GGA-PBEsol predicts that Sr4AuHg3 (space group Pmm2) (remark: doubtful: it relaxed to a cell whose proportions differ from the given one's by over 8%) has a ΔE_f of -0.59 eV atom⁻¹.
LDA gives BiInF6 (space group R-3) an atomic volume of 14.2 Å³/atom.
OFR2 predicts that NiCo2CuAl4 (space group R-3m) has a calculated energy gap of 0.00 eV.
r²SCAN gives Nb10Mo (space group C2/m) (at a pressure of 4 GPa) a density of states N(E) averaged over approximately E_F ± 0.4 eV of 1.228 states/eV per atom.
r2SCAN+SOC gives SnSiP2 (space group I-42d) a density of states N(E) averaged over approximately E_F ± 0.2 eV of 0.129 states/eV per atom.
mBEEF predicts that CdAs2 (space group I4122) has a 50th-percentile optical transition energy of 3.345 eV.
r²SCAN gives Ni4Ru3Al (space group Pmmm) (ε_biax = +1.5% in the (001) plane) a density of states N(E) averaged over approximately E_F ± 0.2 eV of 1.163 states/eV per atom, a strain-induced change in total energy of 4.723 meV/atom and an avg. in-plane stress (+ = tension) of 3.967 GPa.
LAK gives TaTi4S6Se4 (space group P3m1) (with the lattice vectors of TaSn4S6Se4) a density of states N(E) averaged over approximately E_F ± 0.4 eV of 0.504 states/eV per atom.
GGA-PBEsol gives ScGaGe (space group Cmcm) a ΔE_f of -0.60 eV atom⁻¹.
r²SCAN predicts that NaInSe2 (space group I-42d) has a ΔE_f of -1.00 eV atom⁻¹.
vdW-DF-cx predicts that Nb3Mn5Co3Ga (space group P3m1) has a density of states N(E) averaged over approximately E_F ± 0.4 eV of 1.211 states/eV per atom.
PET-OMat-S (machine-learned potential) gives Ag2Li2TiS4 (space group I-42m) (+1% axial strain in the [001] direction) a strain-induced change in total energy of 0.200 meV/atom and a uniaxial stress σ (positive in tension) of 0.309 GPa.
GGA-PBEsol gives Sc4IrCoPt2 (space group R-3m) a ΔE_f of -0.93 eV atom⁻¹.
LDA gives Nb3Cr5C4 (space group P4mm) (FM) a net magnetization of 0.14 μ_B/atom.
PBEsol+DMFT gives AgCuNiSn (space group Pmmm) (with the lattice vectors of AgCuPdSn) a largest persistent d-electron local moment in the paramagnet of 0.113 Bohr magnetons, a largest instantaneous d-electron local moment of 0.961 Bohr magnetons and a mass enhancement factor of 1.345.
GGA-PBEsol gives MnPt2Co3 (space group C2/m) a shortest bond length from Mn to its first coordination sphere of 2.552 Å and a distance from manganese to the furthest atom in its first coordination sphere of 2.612 Å.
r²SCAN predicts that CuSn2 (space group Fm-3m) has a ΔE_f of 0.09 eV atom⁻¹.
rVV10 predicts that VSnPtSe6 (space group Cm) ((001)-layered antiferromagnetic order) has a density of states N(E) averaged over approximately E_F ± 0.4 eV of 0.536 states/eV per atom, a largest on-site spin moment of 1.351 Bohr magnetons and an energy relative to the ferromagnetically initialized configuration of 8.78 meV per V atom.
HSE06 predicts that La4PTe2Se (space group P2/m) has an atomic volume of 30.7 Å³/atom.
HISS predicts that HfTiPtS6 (space group Cm) (with the lattice vectors of HfZrPtS6) has a calculated energy gap of 1.90 eV.
HSE06+D3(BJ) predicts that C30H10F6N2O4S2 (space group P21/c) has a calculated energy gap of 1.56 eV.
MACE-MPA-0 (machine-learned potential) predicts that SrCd2Bi2 (space group P-3m1) has an atomic volume of 33.1 Å³/atom.
HISS predicts that Sc6SnGeS4 (space group C2/m) (+2% uniaxial strain along [010]) has a calculated energy gap of 0.00 eV.
GGA-PBEsol gives KTlI2 (space group R-3m) (at a pressure of 6 GPa) a calculated energy gap of 2.47 eV.
PET-OMat-S (machine-learned potential) gives MnB4 (space group Immm) an atomic volume of 7.3 Å³/atom. Experimentally, MnB4 (C2/m) has a volume of 7.33 Å³/atom (diffraction).
r²SCAN predicts that V3CoNi3Si5 (space group R3m) has a calculated energy gap of 0.00 eV.
r²SCAN gives Fe5CoPd2Ni2 (space group P4/mmm) (ε_biax = +2% in the (001) plane) a net magnetization of 1.96 μ_B/atom.
r²SCAN predicts that Ca2FeRu3Si2P2 (space group Iba2) has an atomic volume of 15.9 Å³/atom.
GGA-PBEsol gives indium disilicate (space group C2/m) (at a pressure of 10 GPa) a photon energy at which the absorption coefficient reaches 10 μm⁻¹ of 5.057 eV, a reflectivity at 589 nm of 9.356 %, a n(589 nm) of 1.881, an imaginary part of the refractive index at 589 nm of 0.000, a n(193 nm) of 2.040 and an imaginary part of the refractive index at 193 nm of 0.469.
PBEsol+DMFT gives Pt2Co4Pd (space group R3m) a largest persistent d-electron local moment in the paramagnet of 1.534 Bohr magnetons, a largest instantaneous d-electron local moment of 1.867 Bohr magnetons and a mass enhancement factor of 3.121.
SevenNet-l3i5 (machine-learned potential) predicts that UCo2Ge2 (space group I4/mmm) (ε_biax = +0.8% in the (001) plane) (remark: without LO-TO splitting) has a highest Γ-point phonon frequency of 275 cm^-1.
PBEsol+DMFT gives L12 titanium trialuminide (space group Pm-3m) a calculated energy gap of 0.00 eV. As measured, TiAl3 (phase not stated) has a band gap of 0 eV (metallic, no gap).